Calculated properties

HISS predicts that Mn$_2$Au$_4$Pd$_3$ [C2/m, no. 12] (remark: not the ground state) has a magnetization M of 1.05 μ_B/atom.
r2SCAN+rVV10 predicts that Sn$_3$CuO$_4$ [Amm2, no. 38] has a ΔE$_f$ of -1.18 eV per atom.
PET-OMat-S (machine-learned potential) predicts that La$_2$Pd$_4$Al$_3$Si [P-4m2, no. 115] has a cell volume per atom of 19.6 Å³/atom.
r2SCAN+rVV10 gives MnB$_4$ [Pnnm, no. 58] ([100] axis strained uniaxially by +1.5%) a magnetization M of 0.13 μ_B/atom.
DFT (PBEsol) predicts that ordered CdSe$_{0.5}$Te$_{0.5}$ [P-4m2, no. 115] ([100] axis strained uniaxially by +1%) has a directionally averaged hole effective mass (harmonic mean) of 0.126 m0, an elastic strain energy of 0.369 meV per atom and an axial stress under uniaxial loading (tensile positive) of 0.411 GPa.
DFT-LDA gives Cs$_5$HF$_4$ [C2/m, no. 12] a calculated E$_{gap}$ of 3.40 eV.
SevenNet-0 (machine-learned potential) predicts that Zr3Pd2NiAl3 [P-62m] (+0.5% uniaxial strain along [11-20]) (remark: doubtful: it relaxed to a cell whose proportions differ from the given one's by over 8%) has a cell volume per atom of 17.4 Å³/atom.
SevenNet-0 (machine-learned potential) gives KBiSe$_2$ [P4/mbm, no. 127] a ΔE$_f$ of -0.60 eV per atom.
When unstrained Ni0.5Pt0.5 (alloy, Fm-3m) is measured, the ordered moment is 0.28 μB (for Ni, magnetic diffuse neutron scattering). r2SCAN-L gives CuAu-type NiPt (+2.4% (100) biaxial strain) a D(E) averaged from about 0.2 eV below to about 0.2 eV above E$_F$ of 1.227 states/eV per atom, a Fermi-surface average of v$_F$ of 3.530 10⁵ m/s, a degree of spin polarisation around E$_F$ of -61.99 %, a largest single-site spin moment (m$_{max}$) of 0.810 μ_B, an elastic strain energy of 15.71 meV per atom and an average in-plane stress (σ$_{xx}$ + σ$_{yy}$)/2 (tensile > 0) of 8.001 GPa.
GW (G0W0 from PBEsol) gives ordered W0.5Mo0.5AsBr [P3m1, trigonal] (+2% biaxial strain in (0001), no Poisson relaxation) a calculated minimum direct band gap of 1.189 eV.
DFT (PBEsol) predicts that Fe$_3$Sn$_2$ [R-3m, no. 166] (under an applied pressure of 4.5 GPa) has a ΔV/V$_0$ of -3.619 %.
DFT (PBEsol) predicts that Y$_3$Fe$_2$B$_2$N$_3$ [I4/mmm, no. 139] (AFM stacking of FM (101) layers) has a cell volume per atom of 11.7 Å³/atom.
DFT-LDA gives Sr$_2$Ca$_2$Ga$_3$GeN$_4$ [Pm, no. 6] (lattice fixed to that of Sr$_2$Ca$_2$Si$_3$GeN$_4$) a D(E) averaged from about 0.4 eV below to about 0.4 eV above E$_F$ of 0.176 states/eV per atom.
r2SCAN+D3(BJ) gives Na$_2$Bi$_2$O$_2$SSe [P4mm, no. 99] a calculated E$_{gap}$ of 1.32 eV.
hybrid DFT (HSE06) predicts that W$_2$Ir$_3$Ru$_3$ [P-3m1, no. 164] (remark: without LO-TO splitting) has a highest optical phonon frequency at Γ of 291 cm^-1.
SevenNet-0 (machine-learned potential) predicts that MgTi$_3$Ru$_4$ [R-3m, no. 166] (remark: without LO-TO splitting) has a highest optical phonon frequency at Γ of 292 cm^-1.
DFT (r2SCAN) gives SnAl$_2$GeP$_4$ [Fmm2, no. 42] a D(E) averaged from about 0.2 eV below to about 0.2 eV above E$_F$ of 0.136 states/eV per atom.
AM05 predicts that Hf3Ga5 [Pmmm] (remark: doubtful: it includes the strain energy of another functional's geometry) has a ΔE$_f$ of -0.50 eV per atom.
SevenNet-l3i5 (machine-learned potential) gives CsY$_2$H$_7$ [Cmmm, no. 65] a cell volume per atom of 16.7 Å³/atom.
hybrid DFT (HSE06) predicts that Ta$_8$Ru$_3$Zn [P4/mmm, no. 123] (remark: without LO-TO splitting) has a highest optical phonon frequency at Γ of 217 cm^-1.
In experiments on unstrained Al4SiC4 (hexagonal wurtzite-type Al4SiC4, P63mc), the smallest direct gap is 3.2 eV (phase modulated spectroscopic ellipsometry). r2SCAN-L predicts that hexagonal Al$_4$SiC$_4$ (-3% (0001) biaxial strain) has a calculated minimum direct band gap of 1.960 eV.
DFT (r2SCAN) gives TiSn [I4/mmm, no. 139] a ρ of 6.396 g/cm^3, a mean nearest-neighbor separation of 2.841 Å, a unit-cell edge length a of 3.369 Å, a cell length c of 15.24 Å and an average Ti-site bond length (13 nearest neighbors) of 3.023 Å.
PET-MAD-S 1.6 (machine-learned potential) gives Li$_2$TlGaSe$_4$ [I-42m, no. 121] a lowest Γ-point phonon frequency excluding acoustic modes (imaginary reported as negative) of 56.60 cm^-1.
hybrid DFT (HSE06) predicts that ZrAuCuIn [F-43m, no. 216] (remark: doubtful: it includes the strain energy of another functional's geometry) has a ΔE$_f$ of -0.40 eV per atom.
r2SCAN-L gives WMoAuAl$_5$ [Pmm2, no. 25] a D(E) averaged from about 0.2 eV below to about 0.2 eV above E$_F$ of 0.191 states/eV per atom.
Measurements on unstrained AgAlS2 (P3m1) find a volume of 18.14 Å³/atom (diffraction). HSE12s gives AgAlS$_2$ [Pna2$_1$, no. 33] ([001] axis strained uniaxially by -1.5%) a cell volume per atom of 21.4 Å³/atom.
vdW-DF-cx predicts that Cd$_3$Zn$_2$Se$_3$Te$_2$ [Cm, no. 8] has a directionally averaged hole effective mass (harmonic mean) of 0.434 m0.
revTPSS gives CoAsS [P2/m, no. 10] a D(E) averaged from about 0.2 eV below to about 0.2 eV above E$_F$ of 0.478 states/eV per atom.
PET-OMat-S (machine-learned potential) predicts that La2VNiO6 [R-3] (+0.5% biaxial strain in the (0001) plane) (remark: not the ground state) has a cell volume per atom of 12.3 Å³/atom.
BLYP predicts that vacancy-ordered double perovskite Rb$_2$SnCl$_6$ has a ν (Hill average) of 0.294, a v$_L$ (polycrystal) of 2.251 km/s, a S-wave velocity of the polycrystalline material of 1.216 km/s and a θ$_D$ from elastic constants of 125.1 K.
MACE-MPA-0 (machine-learned potential) gives CdSc$_2$Ni [P4/mmm, no. 123] a lowest Γ-point phonon frequency excluding acoustic modes (imaginary reported as negative) of 93.19 cm^-1.
hybrid DFT (HSE06) predicts that Ba$_2$TlP$_2$ [Cmc2$_1$, no. 36] has a calculated E$_{gap}$ of 0.00 eV.